r2SCAN predicts that Ba2CaAl3Si3 (#189) has a magnetization M of 0.00 μ_B/atom.
r2SCAN predicts that LaIrGa (P-62m) (no spin) has a volume of 20.9 A^3/atom.
PBE gives Ca3Ni7B2 (#166) a volume of 13.6 A^3/atom. Experiment gives Ca3Ni7B2 (R-3m) a volume of 13.71 Å³/atom (diffraction).
r2SCAN predicts that EuAl2Ge2 (#164) has a formation energy from the elements of -0.51 eV/atom.
r2SCAN+rVV10 gives SrHgSi (#194) a formation energy from the elements of -0.51 eV/atom.
PBE gives Na2ZnSnO4 (#7) a formation energy from the elements of -1.56 eV/atom.
diffusion Monte Carlo on cohesion (with LDA's fixed nodes) predicts that SeI2O6 (#15) has a DMC atomization energy per atom of 2.63 eV/atom.
r2SCAN+rVV10 predicts that Ta2WNiSe (#129) has a formation energy from the elements of -0.33 eV/atom.
r2SCAN predicts that BiHgF6 (Fm-3m) has a volume of 21.1 A^3/atom.
r2SCAN gives ZrB (zirconium monoboride) (#63) a largest atomic magnetic moment of 0.09 μB, a spontaneous magnetization of 0.10 T, a magnitude of the spin polarization at the Fermi level of 33 % and a ferromagnetic stabilization energy relative to the lowest competing magnetic order of 3.1 meV per magnetic atom.
r2SCAN gives NaRuO3 (#52) a ferromagnetic stabilization energy relative to the lowest competing magnetic order of -265 meV per magnetic atom.
PBE gives NaLiTe (#189) a formation energy from the elements of -0.98 eV/atom.
PBEsol gives Tl2CuF4 (#64) a bandwidth W of the frontier d band of 0.41 eV, a largest hopping integral in the frontier d bands of 0.060 eV, a dimension of the network formed by the dominant hoppings tij of 1 and an energy spread of the frontier d-orbital levels of 0.00 eV.
r2SCAN gives TlRuO3 (P-31m) a magnetization M of 0.00 μ_B/atom.
GW (G₀W₀@r2SCAN) gives RbTaF6 (R-3) a computed energy band gap of 11.10 eV.
HSE06 predicts that Cs2(ClO4)2·H2O (#1) has a computed energy band gap of 7.62 eV.
PET-OMATPES, in a cluster expansion on structures that the potential relaxed and DFT didn't gives Mn3Rh4Sb3 (#164) (pair: Mn Sb) (remark: or higher) an order–disorder Tc (MLIP cluster expansion) of 4000 K and a temperature at which the structure becomes fully disordered in a cluster expansion trained on machine-learning potential energies of 4000 K.
r2SCAN gives Cu2ZnSiTe4 (#82) a formation energy from the elements of -0.23 eV/atom.
r2SCAN gives Nd2PdGe6 (#38) a volume of 21.1 A^3/atom.
r2SCAN gives Ba2Sr2Fe4O9 (#123) a ρ of 5.69 g/cm³ and a cohesive energy of 5.33 eV/atom.
r2SCANh predicts that ScAl2P3 (#36) has a computed energy band gap of 2.37 eV.
r2SCAN gives VCoAl5 (#123) a ρ of 3.93 g/cm³, a decomposition energy ΔEd (compound minus competing phases) of 68 meV atom⁻¹, a cohesive energy of 4.22 eV/atom and a DOS(EF) of 0.43 per eV per atom.
r2SCAN+rVV10 gives ordered K0.5Na0.5AuO2 (#38) a modulus of elasticity in shear of 23 GPa and a modulus of elasticity of 62 GPa.
PBE predicts that CsSrSb (P4/nmm) has a computed energy band gap of 1.25 eV.
r2SCAN predicts that Cs2TaSbO6 (#74) has a volume of 15.9 A^3/atom.
r2SCAN predicts that Ni11Ga9 (#83) has a volume of 11.8 A^3/atom.
r2SCAN predicts that CsCdBSe3 (Aem2) has a magnetization M of 0.00 μ_B/atom.
r2SCAN gives KCuF4 (P21/m) a magnetization M of 0.00 μ_B/atom.
r2SCAN gives Rb2CuVS4 (#70) a formation energy from the elements of -1.09 eV/atom.
r2SCAN+rVV10 gives CuMnOF2 (#1) a magnetization M of 0.80 μ_B/atom.
a learned potential, on a structure that the potential relaxed and DFT didn't gives Be10Al2C5N2 (#160) a volume of the MLFF-optimized structure without DFT optimization of 7.49 A^3/atom, an E_f (MLIP energy and geometry, not DFT-relaxed) of -0.576 eV/atom and a ML-potential decomposition energy (negative if stable, structure relaxed by the potential and not by DFT) of 43 meV atom⁻¹.
HSE06 gives LiAgLu2Te4 (#160) a magnetization M of 0.00 μ_B/atom.